First-principles data

PBEsol run on BGe5N8 (space group P1), close pair (remark: doubtful: the moment doesn't fit the electron count, so bands are partly filled on this k-mesh) finished: calculated width of the largest electronic gap close to E_F = 2.530 eV, calculated energy gap between occupied and unoccupied states = 0.000 eV
GW (G₀W₀@r²SCAN) run on F₄H₅InNO (space group P1̄, no. 2), neutral missing F atom (v_F) (site 4 of 4), 24-atom cell finished: calculated width of the largest electronic gap close to E_F = 3.754 eV, calculated energy gap between occupied and unoccupied states = 2.765 eV
B1WC run on thiospinel MnS₄Sc₂, neutral Sc on the Mn site (Sc_Mn), 28-atom cell (remark: not the ground state; doubtful: the moment doesn't fit the electron count, so bands are partly filled on this k-mesh) finished: calculated width of the largest electronic gap close to E_F = 1.835 eV, calculated energy gap between occupied and unoccupied states = 0.000 eV, net μ_spin per cell = 15 μ_B, highest spin magnetic moment among all atomic sites = 4.392 μ_B
HSE12 run on rhombohedral perovskite AlBiO3, substitutional iridium on the bismuth site, with 12.5% iridium finished: calculated width of the largest electronic gap close to E_F = 4.077 eV, calculated energy gap between occupied and unoccupied states = 4.077 eV
PBEsol run on Cu₂MgS₂Se₂Si (space group C2, no. 5) finished: calculated width of the largest electronic gap close to E_F = 1.206 eV, calculated energy gap between occupied and unoccupied states = 1.206 eV
BEEF-vdW run on ordered GaP₀.₂₅As₀.₇₅ (space group Cm, no. 8), Te at the As position (Te_As) (site 6 of 6), 1 in 12 finished: calculated width of the largest electronic gap close to E_F = 0.647 eV, calculated energy gap between occupied and unoccupied states = 0.000 eV; vs lab value: GaP0.25As0.75 (alloy, F-43m): band gap = 1.72 eV (film, photoluminescence)
AK13 run on 4H-S₂Sn (space group P6₃mc, no. 186), Pb at the Sn position (Pb_Sn), 1 in 8 finished: calculated width of the largest electronic gap close to E_F = 1.125 eV, calculated energy gap between occupied and unoccupied states = 1.125 eV; vs lab value: undoped S2Sn (4-layer polytype, P63mc): band gap = 2.22 eV (optical absorption)
r²SCANh run on Ga3PAsSb (space group Cm), Bi substituting for Sb (site 2 of 2), 25% Bi (remark: doubtful: the step to a band edge, which was taken from another method's bands, may not hold here) finished: calculated width of the largest electronic gap close to E_F = 0.276 eV, calculated energy gap between occupied and unoccupied states = 0.276 eV
GW (G₀W₀@r²SCAN) run on O₂Si (space group C2/m, no. 12) finished: calculated width of the largest electronic gap close to E_F = 8.986 eV, calculated energy gap between occupied and unoccupied states = 8.986 eV; vs lab value: O2Si (phase not stated): band gap = 9.0 eV (indirect)
SCAN run on Cd₃SSe₂ (space group P3m1, no. 156), Sb at the Se position (Sb_Se) (site 4 of 4), 8.33% Sb finished: calculated width of the largest electronic gap close to E_F = 0.513 eV, calculated energy gap between occupied and unoccupied states = 0.000 eV
r²SCAN0 run on GeLi₄Mg₂Si (space group Cmm2, no. 35) (remark: doubtful) finished: calculated width of the largest electronic gap close to E_F = 1.090 eV, calculated energy gap between occupied and unoccupied states = 1.090 eV
HSEsol run on IrO₆Sr₄ (space group R3̄c, no. 167), Cl at the O position (Cl_O), 8.33% Cl finished: calculated width of the largest electronic gap close to E_F = 2.045 eV, net μ_spin per cell = 1 μ_B, highest spin magnetic moment among all atomic sites = 0.670 μ_B
HSE06 run on Mo2SeTe3 (space group P1), I substituting for Se (site 1 of 2), 1 in 4 finished: calculated width of the largest electronic gap close to E_F = 0.498 eV, calculated energy gap between occupied and unoccupied states = 0.000 eV
r²SCAN0 run on AlAs₂In₃Sb₂ (space group P1, no. 1), neutral missing In atom (v_In) (site 1 of 3), 32-atom cell (remark: doubtful) finished: calculated width of the largest electronic gap close to E_F = 0.695 eV, calculated energy gap between occupied and unoccupied states = 0.695 eV
B3PW91 run on Bi3InSe6 (space group P21/m) finished: calculated width of the largest electronic gap close to E_F = 1.307 eV, calculated energy gap between occupied and unoccupied states = 1.307 eV; vs lab value: Bi1.5In0.5Se3 (alloy, R-3m): band gap = 0.6 eV (film, optical)
HISS run on BrCuI₃In (space group P1, no. 1) finished: calculated width of the largest electronic gap close to E_F = 3.047 eV, calculated energy gap between occupied and unoccupied states = 3.047 eV